Calculated properties

## CaMgSi2O6 (R-3)
PBEsol results
calculated smallest direct gap: 5.260 eV

## CaPt5 (P6/mmm)
r2SCAN results
volume: 18 Å3/atom

## wurtzite SiC, +1.6% (11-20) biaxial strain, out-of-plane dimension fixed
r²SCAN+D4 results
elastic strain energy: 9.336 meV atom⁻¹
average in-plane stress (σxx + σyy)/2 (tensile > 0): 9.193 GPa

## wurtzite CdS, under biaxial strain of +1.5% in the (0001) plane
PET-OMat-S (machine-learned potential) results
elastic strain energy: 3.235 meV atom⁻¹
average in-plane stress (σxx + σyy)/2 (tensile > 0): 1.305 GPa

## BeZnSeTe (P3m1)
PBEsol results
remark: without LO-TO splitting
highest phonon wavenumber at q = 0 (without LO–TO splitting): 513 1/cm

## Ag (Fm-3m), +1.5% (001) biaxial strain, out-of-plane dimension fixed
revPBE results
average Fermi velocity: 13.99 10⁵ m/s
Drude plasma energy ħω_p averaged over directions: 8.898 eV
in-plane Drude plasma frequency: 8.898 eV
bare c-axis plasma frequency ωp,c: 8.899 eV
orientationally averaged ρλ figure of merit: 8.933 10⁻¹⁶ Ω m²
bulk resistivity × MFP, basal plane: 8.929 10⁻¹⁶ Ω m²
expt.: unstrained Ag (Fm-3m): plasma energy 9 eV (approximate, Drude plasma energy), plasma energy 9.2 eV (Drude plasma energy), plasma energy 9 eV

## Zn2STe (R3m), under biaxial strain of +1.5% in the (0001) plane
PBE results
volume: 25 Å3/atom

## InVNAs (P3m1)
PBEsol results
remark: doubtful
density of electronic states g(E) within roughly 0.2 eV on either side of the Fermi level: 0.858 states/eV per atom
average Fermi velocity: 3.426 10⁵ m/s

## HfVNbN3 (I4mm), with the lattice vectors of HfTiNbN3
r²SCAN+SOC results
density of electronic states g(E) within roughly 0.2 eV on either side of the Fermi level: 0.535 states/eV per atom

## AgCuAl2 (P-6m2)
EAM (force field) results
remark: doubtful: it relaxed to a cell whose proportions differ from the given one's by over 8%
G_Hill: 29.14 GPa
Young's modulus (Voigt–Reuss–Hill average): 79.89 GPa
elastic constant C11: 168.1 GPa
elastic constant C12: 99.44 GPa
elastic constant C13: 71.09 GPa
elastic constant C33: 128.1 GPa

## ScAlN2 (P3m1)
PET-OMat-S (machine-learned potential) results
heat of formation: -1.5 eV/atom

## InAlN2 (R3m)
RPBE results
calculated energy band gap: 1.0 eV
expt.: Al0.5In0.5N (alloy, wurtzite, P63mc): optical gap 2.56 eV (film, sputtered on sapphire, degenerate n-type 10^20-10^21 cm-3, Burstein-Moss shifted)

## NbTi3N4 (P4/mmm)
PET-MAD-S 1.6 (machine-learned potential) results
volume: 10 Å3/atom

## hcp Hf (P63/mmc), at 4 GPa
r2SCAN results
calculated energy band gap: 0.0 eV
expt.: Hf (P63/mmc) at ambient pressure: band gap 0 eV (a metal, no gap)

## cubic K3Bi (Fm-3m), on the lattice of K3Sb
PBEsol results
remark: doubtful
hole effective mass (harmonic mean over directions): 0.248 m₀

## wurtzite ZnS (P63mc), +1.5% biaxial strain in the (0001) plane, other dimensions held
PBE0@PBE results
calculated energy band gap: 4.1 eV
expt.: unstrained ZnS (2H, P63mc): band gap 3.91 eV (2 K, gap at Gamma)

## MgZnSe2 (Cm)
PBE results
hole effective mass (harmonic mean over directions): 0.380 m₀
mixing enthalpy with respect to P63mc ZnSe and P63mc MgSe: 13.35 meV atom⁻¹

## ThCr2Si2-type LaCo2Si2
PBEsol results
density of electronic states g(E) within roughly 0.2 eV on either side of the Fermi level: 0.779 states/eV per atom
G_Hill: 79.31 GPa
Young's modulus (Voigt–Reuss–Hill average): 198.2 GPa
elastic constant C11: 239.8 GPa
elastic constant C12: 84.32 GPa
elastic constant C13: 100.9 GPa

## InAlP2 (P3m1), under biaxial strain of -3% in the (0001) plane
B3LYP results
calculated energy band gap: 2.4 eV
expt.: Al0.5In0.5P (alloy, F-43m): smallest direct gap 2.61 eV (film, 6e+17 carriers per cm³, p-type cladding layer in laser structure, photoreflectance)

## Rb2PdF6 (Fm-3m)
PBEsol results
remark: without LO-TO splitting
highest phonon wavenumber at q = 0 (without LO–TO splitting): 590 1/cm

## MoB2 (P63/mmc)
PET-OMAD-S (machine-learned potential) results
remark: without LO-TO splitting
highest phonon wavenumber at q = 0 (without LO–TO splitting): 751 1/cm

## HfNbC2 (P4/mmm)
r2SCAN results
remark: doubtful
density of electronic states g(E) within roughly 0.4 eV on either side of the Fermi level: 0.279 states/eV per atom

## D022 TaAl3 (I4/mmm)
WC results
volume: 16 Å3/atom
expt.: volume 15.75 Å³/atom (293 K, diffraction)

## K2PdBr4 (P4/mmm), +2% uniaxial strain along [001]
r2SCAN results
strain averaged over the two transverse directions: -0.369 %